{"formula": "Ge3N4", "sg": "I-43d, cubic", "case": "Se_N, sublattice concentration 1/16", "xc": "DFT (PBEsol)", "cell parameter a [Å]": 6.952, "average distance from the dopant site to its 3 nearest neighbors [Å]": 2.338, "relative change in mean atomic volume [%]": 6.454}
{"formula": "AlIn3Mg2O8", "sg": "R-3m, rhombohedral", "xc": "DFT (PBEsol)", "cell parameter a [Å]": 6.221, "c-axis lattice parameter [Å]": 15.04}
{"formula": "NiTi2", "sg": "Fm-3m, cubic", "xc": "DFT (PBEsol)", "cell parameter a [Å]": 5.768}
{"formula": "LiFeF3", "sg": "P213", "xc": "DFT (PBEsol)", "cell parameter a [Å]": 5.985}
{"formula": "HfSe6TiZr", "sg": "P3m1, trigonal", "case": "Sb_Zr, sublattice concentration 1/4", "xc": "PBE+D3(BJ)", "cell parameter a [Å]": 3.680, "c-axis lattice parameter [Å]": 17.86, "average distance from the dopant site to its 6 nearest neighbors [Å]": 2.734, "relative change in mean atomic volume [%]": 1.375}
{"formula": "AsGa2Sb", "sg": "Pmm2, orthorhombic", "case": "Ge_Sb, biaxial ε∥ = -0.8% in (100) ({110} in cubic indices), 25% Ge", "xc": "DFT (PBEsol)", "cell parameter a [Å]": 4.144, "b-axis length [Å]": 4.132, "c-axis lattice parameter [Å]": 5.854, "average distance from the dopant site to its 4 nearest neighbors [Å]": 2.451, "relative change in mean atomic volume [%]": -1.625}
{"formula": "N2NbTa", "sg": "P-6m2, hexagonal", "case": "Hf_Ta, sublattice concentration 1/9", "xc": "DFT (r2SCAN)", "cell parameter a [Å]": 2.970, "c-axis lattice parameter [Å]": 5.589, "average distance from the dopant site to its 6 nearest neighbors [Å]": 2.242, "relative change in mean atomic volume [%]": 0.459}
{"formula": "Ga6LaPd", "sg": "P4/mmm, tetragonal", "experiment": "a = 4.376, c = 7.923 Å (single crystal, single-crystal X-ray diffraction)", "xc": "DFT (PBE)", "cell parameter a [Å]": 4.432, "c-axis lattice parameter [Å]": 7.998}
{"formula": "antiperovskite Fe3NPd", "experiment": "a = 3.866 Å (perovskite-like, M on 1a corner site)", "xc": "DFT (PBE)", "cell parameter a [Å]": 3.858, "volumetric mass density [g/cm3]": 8.324, "average nearest-neighbor distance ⟨dNN⟩ [Å]": 2.089, "average distance between Fe and its 2 nearest neighbours [Å]": 1.929}
{"formula": "Pb3Se2Te", "sg": "C2/m, monoclinic", "case": "As_Se (site 2 of 2), dopant: As, 8.33%", "xc": "DFT-LDA", "cell parameter a [Å]": 18.93, "b-axis length [Å]": 4.341, "c-axis lattice parameter [Å]": 8.684, "average distance from the dopant site to its 6 nearest neighbors [Å]": 2.951, "relative change in mean atomic volume [%]": -0.627}
{"formula": "Bi2O2Se", "sg": "I4/mmm, tetragonal", "experiment": "a = 3.891, c = 12.21 Å (quoted from Boller 1973)", "xc": "DFT (PBE)", "cell parameter a [Å]": 3.922, "c-axis lattice parameter [Å]": 12.39, "volumetric mass density [g/cm3]": 9.219, "average nearest-neighbor distance ⟨dNN⟩ [Å]": 2.535, "minimum atomic pair distance r_min [Å]": 2.339}
{"formula": "C4Si3W", "sg": "P3m1, trigonal", "case": "Al_Si (site 3 of 6), dopant: Al, 5.56%", "xc": "DFT (r2SCAN)", "cell parameter a [Å]": 3.105, "c-axis lattice parameter [Å]": 21.16, "average distance from the dopant site to its 4 nearest neighbors [Å]": 1.992, "relative change in mean atomic volume [%]": 0.725}